DFT results

* magnesium nickel tungsten oxide MgNiW2O8 (P1): hybrid DFT (HSE06) calculated band gap 4.67 eV
* MgCr2O4 (magnesium chromite) (Fd-3m): hybrid DFT (HSE06) calculated band gap 4.74 eV [measured: MgCr2O4 (Fd-3m): band gap 2.98 eV (nanostructure)]
* Ca-Y-Cu compound CaY2Cu6 (P6/mmm): DFT (r2SCAN) calculated band gap 0.00 eV
* zinc chromium tin sulfide ZnCrSnS4 (Imma): hybrid DFT (HSE06) calculated band gap 0.00 eV
* potassium calcium rhenium nitride KCa2ReN4 (Pmn21): DFT (r2SCAN) calculated band gap 3.22 eV
* ordered Cs0.5K0.5CoBr3 (C2/c): r2SCAN+U+rVV10 calculated band gap 3.06 eV
* Y2CTe (P63/mmc): hybrid DFT (HSE06) calculated band gap 0.00 eV
* calcium actinium vanadium oxide CaAc2VO6 (P21/c): hybrid DFT (HSE06) calculated band gap 2.82 eV
* Ge3Ir2Te3 (R-3): hybrid DFT (HSE06) calculated band gap 1.25 eV
* rubidium potassium neptunium sulfide RbK2NpS4 (P2/m): r2SCAN+rVV10 calculated band gap 0.89 eV
* ZnPdF5 (C2/c): GW (G0W0@r2SCAN) calculated band gap 2.35 eV
* C30H24O4P2 (P-1): hybrid DFT (HSE06) calculated band gap 4.80 eV
* Rb2LiCaF6 (P4/mmm): hybrid DFT (HSE06) calculated band gap 0.00 eV
* cesium silver chloride Cs3Ag4Cl9 (R-3m): hybrid DFT (HSE06) calculated band gap 0.00 eV
* ThGeS (I4/mmm): hybrid DFT (HSE06) calculated band gap 0.00 eV
* Cs2IF (P4/nmm): hybrid DFT (HSE06) calculated band gap 5.16 eV
* Cu3TcBr2F6 (C2/m): hybrid DFT (HSE06) calculated band gap 0.00 eV
* ordered K0.4Na0.6H (C2/m): hybrid DFT (HSE06) calculated band gap 4.27 eV
* LuPd5P (P4/mmm): hybrid DFT (HSE06) calculated band gap 0.00 eV
* La4Si2Sb (I-42d): DFT (r2SCAN) calculated band gap 0.00 eV
* chromium zirconium iodide CrZr6I12 (R-3): hybrid DFT (HSE06) calculated band gap 1.59 eV
* strontium gold bismuth antimonide SrAu2BiSb (P21/m): r2SCAN+rVV10 calculated band gap 0.00 eV
* C13H10N4O (P-1): hybrid DFT (HSE06) calculated band gap 2.98 eV
* ZnSn2As3 (Cc): hybrid DFT (HSE06) calculated band gap 0.00 eV